formula  symmetry  functional  result  experimental value
SnZrSr$_{2}$O$_{6}$  #87  DFT-r2SCAN  lattice constant a 5.742 Å; lattice constant c 8.276 Å; density 5.856 g/cm³; mean distance to the nearest neighbour 2.174 Å  -
HfWO5  Pmn21  DFT-PBEsol  lattice constant a 3.835 Å; lattice constant b 3.903 Å; lattice constant c 13.21 Å; density 7.430 g/cm³; mean distance to the nearest neighbour 1.893 Å; shortest distance from W to its first shell of neighbours 1.782 Å  -
NaCaAsO4  Pnma  DFT-PBE  lattice constant a 11.61 Å; lattice constant b 6.727 Å; lattice constant c 5.301 Å; density 3.241 g/cm³; mean distance to the nearest neighbour 1.901 Å; shortest distance from O to its first shell of neighbours 1.701 Å  a = 11.486, b = 6.662, c = 5.241 Å (173 K, diffraction, on the paper's own axes)
Ho2CrNi2Si5  Ibam  DFT-PBE  lattice constant a 9.681 Å; lattice constant b 11.34 Å; lattice constant c 5.515 Å  -